First-principles data

Formula & Space group & System & Theory & Remark & Result & lab value \\
\hline
Pd2As & Cmc21 & -0.75% biaxial strain in the (001) plane & SevenNet-0 (machine-learned potential) & - & average volume per atom 16.0 Å3/atom & unstrained Pd2As (Cmc21): volume 14.98 Å³/atom (diffraction) \\
K2SeBr6 & Fm-3m & +2% uniaxial strain along [111], other dimensions held & DFT (PBE) & - & strain energy per atom 0.467 meV per atom; uniaxial normal stress (compression negative) 0.354 GPa & - \\
Zn$_2$HgS$_2$Te & P3m1, No. 156 & on the lattice of Cd2HgS2Te & DFT (PBEsol) & - & stiffness matrix element C44 17.28 GPa; Hill-averaged Poisson ratio 0.255; polycrystalline longitudinal sound velocity 3.024 km/s; transverse sound velocity v$_t$ of the polycrystalline aggregate 1.735 km/s; θ$_D$^el 189.5 K & - \\
1T-NbSe2 & P-3m1 & - & optB88-vdW & without LO-TO splitting & maximum zone-center phonon frequency (no LO-TO splitting) 293 1/cm & - \\
ordered In$_{0.5}$Al$_{0.5}$N & P$\bar{4}$m2, No. 115 & - & PET-OMAD-S+D3(BJ) (machine-learned potential) & - & energy relative to the Pmn21 phase 0.82 meV per atom & - \\
MgCd$_5$Se$_3$Te$_3$ & P3m1, No. 156 & -0.5% uniaxial strain along [0001] & HSE06@PBE & - & calculated lowest direct bandgap 1.066 eV & - \\
Sc$_4$GeAlC$_2$ & P$\bar{6}$m2, No. 187 & +3% uniaxial strain along [0001], other dimensions held & DFT (PBEsol) & - & calculated band-gap energy 0.00 eV & - \\
Ba$_2$AgSb & Fm$\bar{3}$m, No. 225 & +2.25% shear strain between [110] and [001] & revPBE+D3(BJ) & without LO-TO splitting & maximum zone-center phonon frequency (no LO-TO splitting) 110 1/cm & - \\
LiLa$_2$FeO$_6$ & R$\bar{3}$, No. 148 & +2.4% biaxial strain in the (0001) plane & DFT (PBEsol) & - & magnetic moment 0.30 μ_B/atom & - \\
AuCuSn2 & Imm2 & +3% biaxial strain in the (100) plane, other dimensions held & PET-MAD-S 1.6 (machine-learned potential) & - & strain energy per atom 19.56 meV per atom; half-trace of the in-plane stress tensor (compression negative) 4.662 GPa & - \\
Al$_3$BN$_4$ & Pm, No. 6 & at 2 GPa & BLYP & - & calculated lowest direct bandgap 4.585 eV & - \\
MgHgSe2 & R3m & +2% biaxial strain in the (10-10) plane & HSE06@PBE & - & calculated band-gap energy 1.02 eV & - \\